TaInK4Cl12 (space group R-3m), -1.5% biaxial strain in the (0001) plane / PBEsol / atomic volume: 27.4 A^3/atom
Co2CCl2 (space group P-3m1) / LDA / lowest optical phonon frequency at Γ (imaginary shown as negative): 110.0 cm^-1
NiRu2Si6 (space group I4/mmm) / PBEsol (remark: without LO-TO splitting) / ω_max(Γ): 387 cm^-1
fluorite-type HgF2 / RPBE / elastic stiffness c11: 118.4 GPa / elastic stiffness c12: 48.38 GPa / elastic stiffness c44: -2.68 GPa
Sc2RbCsSe4 (space group C2/m), -0.5% uniaxial strain along [001] / PBE / computed electronic band gap: 1.36 eV
MoW2TiS8 (space group P3m1), -1.5% uniaxial strain along [11-20] / revTPSS (remark: doubtful: the average over energy may be far from the value at the Fermi level itself, and can even change the other way) / average DOS within approximately ±0.4 eV of the Fermi level: 0.132 states/eV per atom
GaAlAs2 (space group P4/mmm) / PBEsol / ρ_calc: 5.571 g/cm³ / average nearest-neighbour interatomic distance: 2.634 angstrom / lattice constant a: 3.725 angstrom / lattice parameter c: 5.296 angstrom / mean bond length between the As site and its 6 nearest neighbours: 2.639 angstrom
ZnPbSeTe (space group P3m1) / WC / hole effective mass (harmonic mean over directions): 0.451 m_0 / elastic stiffness c11: 47.65 GPa / elastic stiffness c12: 27.06 GPa / elastic stiffness c13: 30.65 GPa / elastic stiffness c33: 61.50 GPa
O3-NaRhO2 (space group R-3m), -3% biaxial strain in the (0001) plane / PBEsol / E_strain: 19.33 meV/atom / avg. in-plane stress (+ = tension): -9.471 GPa
RuSrO3 (space group Imma) / PBE (remark: doubtful) / largest on-site spin moment: 1.068 μ_B [experiment: RuSrO3 (perovskite, Pnma): ordered moment = 1.4 μB (for Ru, neutron diffraction)]
KScO2 (space group R-3m), +3% uniaxial strain along [1-100] / PBEsol / computed lowest direct bandgap: 3.983 eV
SiO2 (space group I41/amd) / vdW-DF-C09 / computed lowest direct bandgap: 6.441 eV [experiment: SiO2 (P42/mnm): optical gap = 8.75 eV (single crystal, 290 K, optical absorption threshold)]
YGaAlN3 (space group Cm), -1.5% uniaxial strain along [100] / PBE / me*: 0.70 m_0
AgPdTiSi (space group F-43m) / PBEsol / ρ_calc: 8.118 g/cm³ / average nearest-neighbour interatomic distance: 2.681 angstrom / lattice constant a: 6.193 angstrom / mean bond length between the Si site and its 8 nearest neighbours: 2.681 angstrom
CdZnS2 (space group P-4m2), -3% biaxial strain in the (001) plane / PBE / lattice constant a: 3.880 angstrom / lattice parameter c: 5.959 angstrom / ρ_calc: 4.479 g/cm³ / average nearest-neighbour interatomic distance: 2.403 angstrom / minimum distance from Cd to its nearest neighbors: 2.539 angstrom / first-shell Cd bond distance (max.): 2.539 angstrom
TaWN2 (space group Pmm2), +1% biaxial strain in the (010) plane / PBE / atomic volume: 10.8 A^3/atom